Computed values

* Sn₂Zn₃Pt₃ [Pmm2]: GGA-PBEsol density of states within about 0.2 eV of the Fermi energy 0.348 states/eV per atom
* Sn₂EuBaO₆ [P4/mmm]: GGA-PBEsol (remark: doubtful) density of states within about 0.2 eV of the Fermi energy 0.407 states/eV per atom, spin polarisation of the electronic states near the Fermi level 92.83 %
* ordered In₀.₅Al₀.₅ [Pm3̄m], on the lattice of InSn: GGA-PBE density of states within about 0.2 eV of the Fermi energy 0.535 states/eV per atom, average Fermi velocity 12.30 10⁵ m/s
* NbHfS₄, 2D slab, +1.2% uniaxial strain along a shortest lattice vector: GGA-PBEsol density of states within about 0.2 eV of the Fermi energy 0.372 states/eV per atom, E(ε) − E(0) 1.166 meV per atom, 2D uniaxial stress σ (positive in tension) 1.024 N/m
* MgLiSn [F-43m], +3% uniaxial strain along [111], other dimensions held: LDA density of states within about 0.2 eV of the Fermi energy 0.437 states/eV per atom, average Fermi velocity 8.309 10⁵ m/s, E(ε) − E(0) 3.545 meV per atom, σ_uniaxial (tensile > 0) 1.706 GPa
* Co [Fm3̄m]: revPBE density of states within about 0.2 eV of the Fermi energy 1.181 states/eV per atom, average Fermi velocity 3.722 10⁵ m/s, spin polarisation of the electronic states near the Fermi level -74.28 %, Hill-averaged shear modulus G_H 97.33 GPa, Young's modulus (Voigt–Reuss–Hill average) 250.3 GPa, elastic tensor component C11 273.7 GPa; vs experiment: Young's modulus = 199.7 GPa (β (fcc), 298 K), C11 = 225 GPa (298 K); Co (P63/mmc): shear modulus = 76.5 GPa
* WTiHfSi₆ [P2]: r²SCAN density of states within about 0.2 eV of the Fermi energy 0.232 states/eV per atom
* bcc Au: r²SCAN density of states within about 0.2 eV of the Fermi energy 0.273 states/eV per atom, average Fermi velocity 14.65 10⁵ m/s
* ordered Zr₀.₅Ti₀.₅Si₂ [Amm2], -0.5% biaxial strain in the (001) plane: GGA-PBE density of states within about 0.2 eV of the Fermi energy 0.234 states/eV per atom, E(ε) − E(0) 0.763 meV per atom, mean biaxial stress (tension positive) -1.483 GPa
* MoTiN₂ [P6̄m2]: GGA-PBE density of states within about 0.2 eV of the Fermi energy 0.342 states/eV per atom, average Fermi velocity 2.084 10⁵ m/s
* SbBa₃ [Fm3̄m]: LDA density of states within about 0.2 eV of the Fermi energy 1.523 states/eV per atom, average Fermi velocity 3.112 10⁵ m/s
* ReMoS₄ [P6̄m2]: r²SCAN density of states within about 0.2 eV of the Fermi energy 0.413 states/eV per atom, spin polarisation of the electronic states near the Fermi level 75.13 %, maximum atom-resolved spin moment 0.784 μ_B